Task: estimate the rev-vdW-DF2 result for ordered Ta0.5Nb0.5P (Imm2).
Answer: compression modulus 199 GPa

Q: What does PBE+U give for EuRhGaAl3 (Pmma)?
A: The magnetization M is 0.00 μ_B/atom.

Q: What does hybrid DFT (HSE06) give for MnZrO3 (R-3)?
A: The calculated lowest direct band-gap energy E_dir is 4.436 eV and the highest spin moment of any atom is 4.550 μB.

Q: What does DFT (PBEsol) give for Ge2SiN4 (Cc) (-2% axial strain in the [010] direction)?
A: The CBM effective mass is 0.31 m0.

Q: What does DFT (PBE) give for ordered HfGe0.5Si0.5O4 (I-4)?
A: The calculated energy band gap is 4.40 eV.

Task: estimate the SevenNet-l3i5 (machine-learned potential) result for HfWMo2N4 (P2/m).
Answer: G_VRH 115.0 GPa, VRH-averaged elastic modulus E 306.3 GPa, VRH Poisson's ratio 0.332, longitudinal wave velocity of the polycrystalline aggregate 6.162 km/s, polycrystalline transverse sound velocity 3.093 km/s and Debye temperature from elastic wave velocities 471.1 K

Q: What does MACE-MPA-0 (machine-learned potential) give for Bi3Sb (Cm) (+2.25% axial strain in the [100] direction)?
A: The average volume per atom is 36.2 Å³ per atom.

Q: What does revPBE give for Mg2RuO4 (Cmce)?
A: The density of states within about 0.4 eV of the Fermi energy is 0.431 states/eV per atom, the spin polarisation near the Fermi level is -73.31 % and the highest spin moment of any atom is 1.401 μB.

Q: What does DFT (PBEsol) give for millerite (nickel sulphide) (+2% (0001) biaxial strain, out-of-plane dimension fixed)?
A: The ⟨d_NN⟩ is 2.247 Å, the min. Ni–1NN distance is 2.247 Å and the longest Ni bond length in the first coordination shell is 2.527 Å.

Task: estimate the HSE06@PBE result for a sheet of ZrPI.
Answer: calculated energy band gap 2.49 eV

Q: What does DFT (PBEsol) give for In2AlSb3 (P3m1)?
A: The elastic modulus C44 is 20.37 GPa, the VRH Poisson's ratio is 0.287, the empirical Vickers hardness estimate is 3.468 GPa, the longitudinal wave velocity of the polycrystalline aggregate is 3.823 km/s, the polycrystalline transverse sound velocity is 2.091 km/s and the Debye temperature from elastic wave velocities is 216.9 K.

Task: estimate the DFT (r2SCAN) result for Sr2MnFeO6 (P4/mmm) (remark: doubtful: it includes the strain energy of another functional's geometry).
Answer: formation enthalpy -2.45 eV atom⁻¹

Q: What does GFN1-xTB (tight binding) give for 2H-SiC (P63mc) (+0.8% biaxial strain in the (10-10) plane)?
A: The average volume per atom is 11.5 Å³ per atom.
When unstrained SiC (P63mc) is measured, the volume is 10.34 Å³/atom (diffraction).

Task: estimate the DFT (r2SCAN) result for MnNi3 (P4/mmm) (remark: not the ground state).
Answer: magnetization M 1.42 μ_B/atom
Experimentally, MnNi3 (Pm-3m) has a saturation moment per atom of 1.015 μB (ordered, annealed 3 weeks at 470 C, extrapolated to infinite field and 0 K, specific magnetization).

Q: What does DFT (PBEsol) give for zinc silicon nitride (P3m1) (+0.5% axial strain in the [0001] direction)?
A: The wavenumber of the lowest-lying optical phonon at the Brillouin zone centre (negative if imaginary) is 162.6 cm⁻¹.

Task: estimate the RPBE result for TiPb2O6 (C222).
Answer: average volume per atom 24.8 Å³ per atom

Task: estimate the DFT (PBEsol) result for IrAl2 (P4/mmm) (+0.5% axial strain in the [110] direction).
Answer: average lateral strain -0.177 %

Task: estimate the LAK result for ZrMoCo6 (Pmm2).
Answer: magnetization M 0.95 μ_B/atom

Task: estimate the DFT (PBEsol) result for TiGeSi (F222).
Answer: formation enthalpy -0.57 eV atom⁻¹

Task: estimate the GW (G₀W₀@PBE) result for Li4PCl (R-3m) (-4.5% (0001) biaxial strain, out-of-plane dimension fixed).
Answer: calculated lowest direct band-gap energy E_dir 1.783 eV

Task: estimate the DFT (PBEsol) result for Sr2Sn2Se3Te3 (Cm).
Answer: average distance from the Sr site to the atoms in its nearest-neighbour shell 3.267 Å

Q: What does DFT (PBEsol) give for Mn2SSe (C2/m)?
A: The average volume per atom is 17.2 Å³ per atom.

Task: estimate the PBE+U result for cubic barium titanium oxide (Pm-3m).
Answer: calculated energy band gap 2.07 eV
In experiments on it, the band gap is 3.41 eV (thermal gap from high-temperature equilibrium conductivity (above 600 C), conductivity minimum vs PO2).

Task: estimate the DFT (PBE) result for Cd6GaBi (R-3m).
Answer: unit-cell edge length a 4.821 Å, c 29.38 Å, density 8.030 g/cc and ⟨d_NN⟩ 3.009 Å